DFT results

formula & symmetry & system & method & remark & result & observed \\
\hline
thallium molybdenum oxide (Tl$_2$MoO$_4$) & C2 & Pb$_{\mathrm{Tl}}$ defect (6-fold site), 1 of 8 replaced & r2SCAN meta-GGA & - & computed largest eigenvalue gap in the neighborhood of the Fermi level 2.738 eV; computed gap between the highest occupied and lowest unoccupied levels 0.377 eV & - \\
2H-NiBaO₃ & - & - & AM05 & - & computed largest eigenvalue gap in the neighborhood of the Fermi level 1.012 eV; computed gap between the highest occupied and lowest unoccupied levels 1.012 eV & - \\
Pb$_3$Sn$_2$S$_2$Se$_3$ & R3m & - & HSE06 hybrid DFT & - & computed largest eigenvalue gap in the neighborhood of the Fermi level 0.445 eV; computed gap between the highest occupied and lowest unoccupied levels 0.445 eV & - \\
rubidium lithium molybdenum oxide (RbLiMoO$_4$) & Cc & Cd$_{\mathrm{Li}}$ defect, 1 of 4 replaced & GW (G0W0@r2SCAN) & - & computed largest eigenvalue gap in the neighborhood of the Fermi level 3.407 eV; computed gap between the highest occupied and lowest unoccupied levels 1.981 eV & - \\
cadmium mercury telluride (Cd$_5$HgTe$_6$) & R3 & Vac$_{\mathrm{Cd}}^{0}$ defect (site 1 of 3), 24-atom host supercell & r2SCAN+rVV10 & doubtful: the moment doesn't fit the electron count, so bands are partly filled on this k-mesh & computed largest eigenvalue gap in the neighborhood of the Fermi level 0.768 eV; computed gap between the highest occupied and lowest unoccupied levels 0.000 eV & - \\
CsVI3 & P63/mmc & - & SOGGA11-X & not the ground state & computed largest eigenvalue gap in the neighborhood of the Fermi level 5.863 eV; computed gap between the highest occupied and lowest unoccupied levels 5.863 eV; max. atomic spin moment m$_s$ 2.697 Bohr magnetons & ordered moment = 1.64 μB (CsNiCl3 type, for V, neutron diffraction) \\
ordered Sc$_{0.25}$In$_{0.25}$Ga$_{0.5}$N & R$\bar{3}$m & Ga$_{\mathrm{In}}^{0}$ defect, 32-atom host supercell & HSE12s & - & computed largest eigenvalue gap in the neighborhood of the Fermi level 2.800 eV; computed gap between the highest occupied and lowest unoccupied levels 2.800 eV & - \\
ordered Mg$_{0.2}$Cd$_{0.8}$Se$_{0.2}$Te$_{0.8}$ & Cm & Sb$_{\mathrm{Te}}$ defect (site 4 of 4), 25% Sb substitution & r2SCAN+rVV10 & - & computed largest eigenvalue gap in the neighborhood of the Fermi level 0.505 eV; computed gap between the highest occupied and lowest unoccupied levels 0.000 eV & - \\
HfZrGe2O8 & Pm & neutral Ge-on-Hf antisite, 48-atom cell & HISS+SOC & - & computed largest eigenvalue gap in the neighborhood of the Fermi level 4.707 eV; computed gap between the highest occupied and lowest unoccupied levels 4.707 eV & - \\
magnesium cadmium tin oxide (Mg$_2$CdSn$_3$O$_6$) & Cm & Vac$_{\mathrm{Cd}}^{0}$ defect, 48-atom host supercell & r2SCAN+D3(BJ) & - & computed largest eigenvalue gap in the neighborhood of the Fermi level 1.578 eV; computed gap between the highest occupied and lowest unoccupied levels 0.274 eV & - \\
Li2BeSiTe4 & I-4 & Mg substituting for Be, 1 in 4 & HSE06 hybrid DFT & - & computed largest eigenvalue gap in the neighborhood of the Fermi level 2.281 eV; computed gap between the highest occupied and lowest unoccupied levels 2.281 eV & - \\
Ba$_3$SiO & Imma & - & TPSSh & - & computed largest eigenvalue gap in the neighborhood of the Fermi level 0.332 eV; computed gap between the highest occupied and lowest unoccupied levels 0.332 eV & Ba3SiO (orthorhombic inverse perovskite, Pnma): band gap = 0.62 eV (ceramic, 300 K, diffuse reflectance) \\
strontium hafnium oxide (SrHfO$_3$) & Cmcm & Na$_{\mathrm{Sr}}$ defect (4-fold site), 25% Na substitution & HSE06 hybrid DFT & doubtful: the k-mesh, or the interpolation on it, may be too coarse & computed largest eigenvalue gap in the neighborhood of the Fermi level 5.151 eV & undoped SrHfO3 (cubic perovskite, Pm-3m): band gap = 6.1 eV \\
In2Ga3N5 & Imm2 & - & DSH & - & computed largest eigenvalue gap in the neighborhood of the Fermi level 1.949 eV; computed gap between the highest occupied and lowest unoccupied levels 1.949 eV & In2Ga3N5 (alloy, P63mc): band gap = 2.05 eV (film, optical transmission) \\
ordered In$_{0.125}$Ga$_{0.5}$Al$_{0.375}$As & Pm & - & DFT (PBEsol) & - & computed largest eigenvalue gap in the neighborhood of the Fermi level 0.601 eV; computed gap between the highest occupied and lowest unoccupied levels 0.601 eV & - \\
CsHS & I4/m & Sb$_{\mathrm{S}}$ defect, 1 of 8 replaced & HSE06 hybrid DFT & doubtful: the k-mesh, or the interpolation on it, may be too coarse & computed largest eigenvalue gap in the neighborhood of the Fermi level 2.385 eV; computed gap between the highest occupied and lowest unoccupied levels 0.000 eV & - \\